GW (G0W0 from PBE) run on hexagonal boron nitride, external pressure of 1 GPa finished: calculated bandgap = 4.92 eV; vs measured: BN (hexagonal, P63/mmc) at ambient pressure: band gap = 5.9 eV (direct)
PBE run on hexagonal Ag2Hg [P6_3/mmc] finished: formation energy per atom = 0.08 eV per atom
LAK run on trigonal MgAg [P3m1] (remark: doubtful) finished: electronic DOS in a window of about ±0.4 eV centered on the Fermi energy = 0.290 states/eV per atom
PBE run on rhombohedral LuTlSSe [R3m] (remark: doubtful) finished: mass density = 7.556 g cm⁻³, lattice constant a = 4.026 Å, lattice constant c = 23.03 Å, mean bond length between the Lu site and its 6 nearest neighbours = 2.770 Å
PBEsol run on rhombohedral Cu2F3 [R-3c] finished: electronic DOS in a window of about ±0.2 eV centered on the Fermi energy = 0.840 states/eV per atom, spin polarisation in the vicinity of the Fermi level = -99.06 %, maximum local spin moment = 0.411 Bohr magnetons
Stillinger-Weber (force field) run on HgZnS2 [P3m1], +3% biaxial strain in the (11-20) plane, other dimensions held finished: strain energy per atom = 20.57 meV/atom, average in-plane stress (σxx + σyy)/2 (tensile > 0) = 4.478 GPa
PET-MAD-S 1.6 (machine-learned potential) run on paraelectric LiNbO3 [R-3c], +1% biaxial strain in the (0001) plane finished: atomic volume = 10.7 Å³/atom; vs measured: unstrained LiNbO3 (R-3c): volume = 10.29 Å³/atom (diffraction)
r2SCAN+rVV10 run on tetragonal TaMoN [P4/nmm] finished: formation energy per atom = -0.94 eV per atom
r2SCAN run on trigonal SnGeSi [P3m1], ε_[0001] = -1.2%, uniaxial finished: avg. transverse strain εT = 0.234 %
rev-vdW-DF2 run on Li2Co3F8 [R-3m] finished: total magnetic moment per atom = 0.69 Bohr magnetons per atom
HSE03 run on CuGaSiO4 [I212121], at 3 GPa finished: calculated smallest valence-to-conduction band gap at the same k-point = 1.897 eV
PBE run on rhombohedral Pb5SSe4 [R-3m] (remark: doubtful) finished: hole effective mass (harmonic mean over directions) = 0.126 m_0